Simulation summary

Ti5Fe4Tl2 [Cmmm]; DFT (r2SCAN) (remark: the magnetic order is undecided); net magnetic moment 0.1 μB/atom
CrWO4 [P2_1/c]; r2SCAN+U; bulk modulus 242 GPa
InS [C2/m]; rev-vdW-DF2; volume 26 Å³/atom; vs measured: InS (Pnnm): volume = 23.29 Å³/atom (diffraction)
BeZnGe2As4 [I-4]; hybrid DFT (HSE06); calculated band gap 1.3 eV
sulvanite-type Cu3NbS4 [P-43m], spin polarization neglected; hybrid DFT (HSE06); calculated band gap 2.7 eV
CeTe2O6 [Pbcn]; DFT (r2SCAN); volume 15 Å³/atom; vs measured: CeTe2O6 (P21/c): volume = 15.12 Å³/atom (diffraction)
Hf12Be4PbSi8Te4 [C2/m]; r2SCAN+rVV10; calculated band gap 0.0 eV
YCu3I6 [Pmn2_1]; r2SCAN+rVV10; calculated band gap 1.9 eV
Li2Pb2TeSe2 [R-3m]; HSE06 with spin-orbit coupling; calculated band gap 1.0 eV
BaSc4Zr2GeC4 [P2_1/m]; DFT (r2SCAN); shear modulus 35 GPa; Young's modulus 87 GPa
NaLaTi3Bi5 [C2/m]; r2SCAN+rVV10; mean surface energy of the equilibrium shape 0.51 J/m²; share of the equilibrium shape on its main form of face 60 %; flatness of the equilibrium shape 2.77; elongation of the equilibrium shape 1.06; sphericity of the equilibrium shape 0.75; formation energy of a 5 nm particle -0.383 eV per atom
Ca4Al2Sb2Se3 [P6_3/mmc]; DFT (r2SCAN); calculated band gap 0.9 eV
RbLiBa2Hg2Se2S2F2(041) [C2/m]; r2SCAN+rVV10 (remark: perhaps lowered by a distortion); surface energy 0.5 J/m2
Na2Ba4O5 [P-3m1]; r2SCAN+rVV10; bulk modulus 73 GPa
Sr9As16Te9 [Pmn2_1]; r2SCAN+rVV10; formation energy -1.1 eV/atom
Ca2Cu2Zn(211) [Immm]; DFT (PBEsol); work function 3.1 eV